Simulation summary

compound & space group & case & functional & remark & result & experiment \\
\hline
Ba1 Ni1 O3 & P6$_{3}$mc & Cs dopant on a Ba site (CsBa), sublattice concentration 1/6 & DFT-HSE06 & - & theoretical max. energy gap near E$_{F}$ 3.027 eV; theoretical E$_{LUMO}$ − E$_{HOMO}$ 0.000 eV & - \\
ordered In$_{0.625}$Al$_{0.375}$Sb & Amm2 & Te dopant on a Sb site (TeSb) (site 4 of 6), sublattice concentration 1/16 & DFT-r2SCAN & - & theoretical max. energy gap near E$_{F}$ 0.557 eV; theoretical E$_{LUMO}$ − E$_{HOMO}$ 0.000 eV & - \\
ordered In$_{0.5}$Al$_{1.5}$BAs$_{3}$ & P1 & - & DFT-HSE06 & - & theoretical max. energy gap near E$_{F}$ 0.615 eV; theoretical E$_{LUMO}$ − E$_{HOMO}$ 0.615 eV & - \\
Cd2 Ge1 Se4 & I$\bar{4}$ & S dopant on a Se site (SSe), sublattice concentration 1/20 & HSE12 & - & theoretical max. energy gap near E$_{F}$ 2.226 eV; theoretical E$_{LUMO}$ − E$_{HOMO}$ 2.226 eV & - \\
ordered In$_{0.5}$Al$_{0.5}$As$_{0.5}$Sb$_{0.5}$ & Pmn2$_{1}$ & - & DFT-r2SCAN & - & theoretical max. energy gap near E$_{F}$ 0.781 eV; theoretical E$_{LUMO}$ − E$_{HOMO}$ 0.781 eV & - \\
As5 B2 Ga3 & Imm2 & neutral vacancy on the As sublattice (VAs) (next to 1 B), 50-atom simulation cell & DFT-HSE06 & doubtful: a hybrid seldom loses a moment, so this one has probably kept a false state from its start & theoretical max. energy gap near E$_{F}$ 0.593 eV; theoretical E$_{LUMO}$ − E$_{HOMO}$ 0.000 eV; cell spin magnetic moment 0.000 μ_B; maximum spin magnetic moment on a single atom 0.000 μ_B & - \\
Mg2TiO4 & P4122 & - & HSE12 & - & theoretical max. energy gap near E$_{F}$ 5.814 eV; theoretical E$_{LUMO}$ − E$_{HOMO}$ 5.814 eV & - \\
Pb3O4 & P42/mbc & Cr substituting for Pb (6-fold site), 1 in 12 & DFT-HSE06 & doubtful & theoretical max. energy gap near E$_{F}$ 1.578 eV & undoped Pb3O4 (P42/mbc): band gap 2.1 eV (diffuse reflectance spectroscopy) \\
MgSiO3 post-perovskite & Cmcm & Pb substituting for Si, 1 in 6 & AM05 & - & theoretical max. energy gap near E$_{F}$ 2.329 eV; theoretical E$_{LUMO}$ − E$_{HOMO}$ 2.329 eV & undoped MgSiO3 (enstatite, Pbca): band gap 8.8 eV (300 K, normal-incidence specular reflectance) \\
orthorhombic Ba$_{2}$SiO$_{4}$ & - & - & DFT-HSE06 & - & theoretical max. energy gap near E$_{F}$ 6.420 eV; theoretical E$_{LUMO}$ − E$_{HOMO}$ 6.420 eV & - \\
Ag1 C1 N1 O1 & Cmcm & - & vdW-DF & - & theoretical max. energy gap near E$_{F}$ 2.058 eV; theoretical E$_{LUMO}$ − E$_{HOMO}$ 2.058 eV & optical gap 4.0 eV (optical) \\
Al2 As5 B2 Ga1 & R3m & - & DD-PBE0 & - & theoretical max. energy gap near E$_{F}$ 0.814 eV; theoretical E$_{LUMO}$ − E$_{HOMO}$ 0.814 eV & - \\
Ti4Pt4GeSi3 & R3m & neutral Ti vacancy (site 4 of 4), 36-atom cell & DFT-HSE06 & - & theoretical max. energy gap near E$_{F}$ 0.844 eV; theoretical E$_{LUMO}$ − E$_{HOMO}$ 0.000 eV & - \\
Zn3Ga2Se6 & R3 & Sb substituting for Se (site 1 of 4), 1 in 18 & DFT-r2SCAN & - & theoretical max. energy gap near E$_{F}$ 1.124 eV; theoretical E$_{LUMO}$ − E$_{HOMO}$ 0.000 eV & - \\
Ca1 F1 Mg1 O4 V1 & C2/c & Sr dopant on a Ca site (Sr$_{Ca}$), sublattice concentration 1/4 & DFT-PBEsol & - & theoretical max. energy gap near E$_{F}$ 3.815 eV; theoretical E$_{LUMO}$ − E$_{HOMO}$ 3.815 eV & - \\
pyrite PtN$_{2}$ & - & - & DFT-HSE06 & - & theoretical max. energy gap near E$_{F}$ 2.478 eV; theoretical E$_{LUMO}$ − E$_{HOMO}$ 2.478 eV & - \\